tetragonal Na₂MnSnS₄ (I4̄, tetragonal) / DFT (r2SCAN) / maximum site-projected spin moment 4.345 Bohr magnetons / median optical excitation energy 6.296 eV
tetragonal ZrCo₂Ge₃ (I4/mmm, tetragonal) / PET-OMat-S (machine-learned potential) / V/N 15.6 Å3/atom
Fr2AgCl6 (Fm-3m) / PET-MAD-S 1.6 (machine-learned potential) / V/N 30.1 Å3/atom
tetragonal Ba₂CoPtN (P4/mmm, tetragonal), keeping the Ca₂CoPtN lattice / DFT (r2SCAN) / mean density of states in a window of roughly ±0.2 eV centred on E_F 0.261 states/eV per atom / spin polarization around the Fermi energy -1.72 % / Hill shear modulus 41.40 GPa / aggregate Young's modulus Y (VRH) 116.2 GPa / second-order elastic constant C11 346.9 GPa / second-order elastic constant C12 103.9 GPa
rhombohedral SbSe₂ (R3̄m, rhombohedral) / rVV10 (remark: doubtful: it relaxed to a cell whose proportions differ from the given one's by over 8%) / V/N 27.3 Å3/atom
triclinic Au₂Mo₂O₇ (P1̄, triclinic) / hybrid DFT (HSE06) / calculated E_g (direct) 2.003 eV / directionally averaged hole effective mass (harmonic mean) 2.226 m₀
orthorhombic Zr₅Cr (Cmmm, orthorhombic) / EV93 / total magnetic moment per atom 0.27 μB/atom
α-nitrogen (N), at 2 GPa / TM / calculated bandgap energy 7.06 eV; vs measured: N2 (Pa-3): optical gap = 8.5 eV (film, 6 K, VUV absorption)